Within r²SCAN, AlAuCu in I4mm is found to have a computed bandgap of 0.00 eV.
PdSbSe in P213 was studied in r²SCAN, where its density of states at the Fermi energy equals 0.42 per eV per atom.
Zr4BaN6 in Cmcm was studied in r²SCAN, where its convex hull distance ΔE_hull equals 13 meV/atom, its E_coh per atom equals 6.56 eV per atom and its crystal density equals 6.36 g/cc.
RbKMg2Bi2 in P4mm was studied in r2SCAN+rVV10, where its nearest-neighbour Mg–Bi distance equals 2.99 Å, its nearest-neighbour K–Bi distance equals 3.68 Å and its nearest-neighbour Rb–Bi distance equals 3.72 Å.
Within r²SCAN, CoCuFrS2 in I-4m2 is found to have a magnetic moment of 0.00 Bohr magnetons per atom.
AlFeIr2 in P4/mmm was studied in r²SCAN, where its CIE L* equals 76, its CIELAB a* equals 0.00, its CIELAB b* equals -1 and its C* equals 1.
C12H12Cl4N2Pt in P-1 was studied in HSE06, where its computed Eg (direct) equals 2.09 eV, its computed Eg (with SOC) equals 1.80 eV and its computed spin-orbit-corrected direct band-gap energy equals 1.82 eV.
Au6AgMg in P-6m2 was studied in r²SCAN, where its G-modulus equals 24.9 GPa, its elastic modulus equals 70.2 GPa, its Poisson's ratio ν equals 0.41, its crystal density equals 15.7 g/cc, its bulk modulus equals 132 GPa and its Ranganathan–Ostoja-Starzewski anisotropy index equals 0.24.
Co2Ca3O6 in C2/c was studied in HSE06, where its computed Eg (direct) equals 2.67 eV. In experiments on Co2Ca3O6 (R-3c), the band gap is 1.55 eV (film, 100 nm, optical absorption).
Sc8IrAl2 in Immm was studied in r²SCAN, where its density of states at the Fermi level with spin-orbit coupling equals 0.79 per eV per atom and its E_coh with spin-orbit coupling equals 4.56 eV per atom.
C7H12AgN5S3 in P-1 was studied in r2SCAN+rVV10, where its effective mass of electrons equals 2.50 m_0.
C6H4N6O8Pb3 in C2/c was studied in r2SCAN+rVV10, where its average partial charge on lead by Bader partitioning equals 1.45 e, its average partial charge on carbon by Bader partitioning equals 1.93 e, its average partial charge on oxygen by Bader partitioning equals -1.27 e, its average partial charge on nitrogen by Bader partitioning equals -1.34 e and its average partial charge on hydrogen by Bader partitioning equals 0.57 e.